Calculated properties

* CaHgSb (calcium mercury antimonide) (space group P-62m, No. 189): PBE+D3 computed band gap 0.00 eV
* B3 zinc oxide, (110)-oriented surface, 11.3 Å slab: PBE0@PBE computed band gap 3.44 eV; vs measured: bulk ZnO (zinc blende, F-43m): band gap 3.27 eV
* HfGe₂N₄ (space group Fd-3m, No. 227): PBE0@PBE computed band gap 4.11 eV
* MoWTe4 (space group C2/m), sheet, 1 layer: PBE0@PBE computed band gap 2.16 eV
* hexagonal lithium peroxide, (11-20)-oriented surface, 6.3 Å slab: GGA-PBE computed band gap 2.26 eV; vs measured: bulk LiO (P63/mmc): optical gap 3.0 eV (powder, 295 K, UV/Vis diffuse reflectance)
* zinc-blende gallium arsenide, (110)-oriented surface, 8.1 Å slab: HSE06@PBE computed band gap 1.67 eV; vs measured: bulk GaAs (sphalerite, F-43m): band gap 1.43 eV (at Γ)
* SnSiO₄ (space group I4₁md, No. 109): PBE0@PBE computed band gap 5.01 eV
* TlGaTe₂ (thallium gallium telluride) (space group I4/mcm, No. 140), (101)-oriented surface, 5.3 Å slab: HSE06@PBE computed band gap 1.18 eV; vs measured: bulk TlGaTe2 (I4/mcm): band gap 1.2 eV (indirect)
* Hf₂SnGeO₈ (space group P2, No. 3): HSE06@PBE computed band gap 4.82 eV
* GaInPAs (space group R3m, No. 160), (11-20)-oriented surface, 4.0 Å slab: WC computed band gap 1.74 eV
* SnGeSSe (space group P21/m): DFT-LDA computed band gap 0.59 eV
* Hg5Se2Te3 (space group Imm2): GGA-PBE computed band gap 0.00 eV